First-principles data

With rev-vdW-DF2, we obtain for the hafnium zirconium selenide Hf₃ZrSe₈ [P2/m, No. 10] a formation energy of -1.4 eV/atom.
Calculations on the hafnium zirconium nitride HfZr₂N₃ [Immm, No. 71] with PBE (remark: doubtful: it includes the strain energy of another functional's geometry) yield a formation energy of -1.8 eV/atom.
With PBE, we obtain for 3C-SiC [F4̄3m, No. 216] a formation energy of -0.3 eV/atom. Measurements on SiC (F-43m) find a formation enthalpy of -65 kJ/mol (β, 298.15 K).
With PBEsol, we obtain for intermetallic BaSr₄ [R3̄m, No. 166] a formation energy of 0.0 eV/atom.
With PBEsol, we obtain for the indium aluminum phosphide InAl₂P₃ [P3m1, No. 156] a formation energy of -0.4 eV/atom.
With PBE+D3(BJ), we obtain for GaInSSe [R3m, No. 160] a formation energy of -0.6 eV/atom.
Calculations on a sheet of WSSe [P3m1, No. 156] (1 layer) with PET-MAD-S 1.6+D3(BJ) (machine-learned potential) yield a formation energy of -0.7 eV/atom.
Calculations on intermetallic TaRuNiAl [P4mm, No. 99] with WC (remark: doubtful: it includes the strain energy of another functional's geometry) yield a formation energy of -0.4 eV/atom.
Calculations on the titanium bismuth ruthenium oxide TiBiRu₂O₆ [R3, No. 146] with PBEsol yield a formation energy of -1.4 eV/atom.
Calculations on intermetallic TaPtAl₂ [Pmc2₁, No. 26] with r2SCAN (remark: doubtful: it includes the strain energy of another functional's geometry) yield a formation energy of -0.5 eV/atom.
Calculations on a sheet of SnZnSe2 [R3m] (1 layer) with MACE-MPA-0+D3(BJ) (machine-learned potential) yield a formation energy of -0.3 eV/atom.
Calculations on a sheet of NbSnS4 [P2/m] (1 layer) with r2SCAN+D3(BJ) yield a formation energy of -0.8 eV/atom.
With r2SCAN, we obtain for Ti₂Zr₄WHfN₈ [I4/mmm, No. 139] (remark: doubtful: it includes the strain energy of another functional's geometry) a formation energy of -1.7 eV/atom.
With MACE-MPA-0 (machine-learned potential), we obtain for the calcium zinc manganese selenide CaZnMn₄Se₈ [F4̄3m, No. 216] (remark: not the ground state) a formation energy of -0.6 eV/atom.
With rev-vdW-DF2, we obtain for a sheet of SnBaPCl [R3m, No. 160] (1 layer) a formation energy of -1.2 eV/atom.
Calculations on Ti₂ZrHfGe₄Si₄ [C2, No. 5] with WC (remark: doubtful: it includes the strain energy of another functional's geometry) yield a formation energy of -0.5 eV/atom.
Calculations on a sheet of VMo2ReS8 with rev-vdW-DF2 yield a formation energy of -0.9 eV/atom.
Calculations on Cd₆S₅Se [P3m1, No. 156] with r2SCAN+D3(BJ) (remark: doubtful: it includes the strain energy of another functional's geometry) yield a formation energy of -0.8 eV/atom.
Calculations on the iron nickel boride FeNi₂B₃ [C2/m, No. 12] with r2SCAN (remark: doubtful: it includes the strain energy of another functional's geometry) yield a formation energy of -0.2 eV/atom.
Calculations on intermetallic LaCu₂Ni₃ [P6/mmm, No. 191] with LDA yield a formation energy of -0.2 eV/atom. In experiments on it, the formation enthalpy is -128.3 kJ/mol (298 K).
Calculations on wurtzite GaN with revPBE+D3(BJ) (remark: doubtful: it includes the strain energy of another functional's geometry) yield a formation energy of -0.6 eV/atom. As measured, GaN (P63mc) has a formation enthalpy of -100 kJ/mol.
With r2SCAN, we obtain for RhNiAl2 [P4/mmm] a formation energy of -0.9 eV/atom.
Calculations on the silver thallium indium iodide Ag₂TlInI₄ [I422, No. 97] with PBEsol yield a formation energy of -0.5 eV/atom.
With PBEsol, we obtain for the barium silver hafnium oxide BaAg₂HfO₄ [C2/m, No. 12] a formation energy of -2.0 eV/atom.
Calculations on AlGa₃N₂AsP [Cm, No. 8] with LDA yield a formation energy of -0.4 eV/atom.
Calculations on GeSiO₄ [C222₁, No. 20] with PBEsol (remark: doubtful: it includes the strain energy of another functional's geometry) yield a formation energy of -2.3 eV/atom.
Calculations on a sheet of TaSn3Se8 [P2/m] (1 layer) with PBEsol (remark: doubtful: it includes the strain energy of another functional's geometry) yield a formation energy of -0.4 eV/atom.
With PBEsol+D3(BJ), we obtain for Ca₂NF [R3̄m, No. 166] (remark: doubtful: it includes the strain energy of another functional's geometry) a formation energy of -2.2 eV/atom.
Calculations on a sheet of RuPd4AlI2 [I4/mmm] (1 layer) with PBE+D3(BJ) yield a formation energy of -0.3 eV/atom.
With PET-OMat-S (machine-learned potential), we obtain for SnSiGe₂ [P31m, No. 157] a formation energy of 0.1 eV/atom.
Calculations on WGeSi [Cmcm, No. 63] with PBE yield a formation energy of -0.1 eV/atom.
With SevenNet-l3i5 (machine-learned potential), we obtain for L12 Co₃Ti a formation energy of -0.3 eV/atom.